Calculated properties

Compound	Space group	System	experiment	Functional	Volume per atom [Å³/atom]
Zn$_8$Pt	I4/mmm, No. 139	-	-	r²SCAN	14.0
InBa$_2$Te$_4$	P2$_1$/m, No. 11	(001) in-plane biaxial strain of +2%	-	PET-OMAD-S (machine-learned potential)	37.3
Al$_5$Ni$_2$RuTi$_2$	P4/mmm, No. 123	-	-	PBEsol	13.7
InTi$_2$ScN	P4/mmm, No. 123	-	-	r²SCAN	15.7
IrRe$_3$	Pm$\bar{3}$m, No. 221	-	-	r²SCAN	14.5
Al$_4$NiRh$_2$	R$\bar{3}$m, No. 166	(0001) in-plane biaxial strain of -3%	-	r²SCAN	13.7
FeCoPtNi	Pmmm	+1% uniaxial strain along [010]	-	EAM (force field)	11.7
C$_5$H$_{14}$ClN$_3$	P2$_1$/c, No. 14	at a pressure of 4 GPa	C5H14ClN3 (P21/c) at ambient pressure: volume = 8.91 Å³/atom (120 K, diffraction)	r2SCAN+D3(BJ)	7.1
In$_2$Co	Fddd, No. 70	uniaxially strained by -1.5% along [001]	unstrained In2Co (Fddd): volume = 18.46 Å³/atom (diffraction)	HISS	17.4
Bi$_2$SrO$_4$	C2/m, No. 12	at a pressure of 3 GPa	-	r2SCAN+D3(BJ)	16.6
Ga4Al3Sb2As5	Imm2	-	-	GFN1-xTB (tight binding)	24.3
Zr$_6$C	P$\bar{3}$1m, No. 162	-	-	HSE06	21.2
Ga$_6$NP$_5$	P3m1, No. 156	(0001) in-plane biaxial strain of -1%	-	SCAN+rVV10	18.3
Al$_5$NiIrRu$_3$	P4mm, No. 99	-	-	OFR2	12.9
TiMo2	P63/mmc	-	-	r2SCAN+rVV10	16.7
GaTa$_2$C MAX phase	-	-	-	SG4	14.0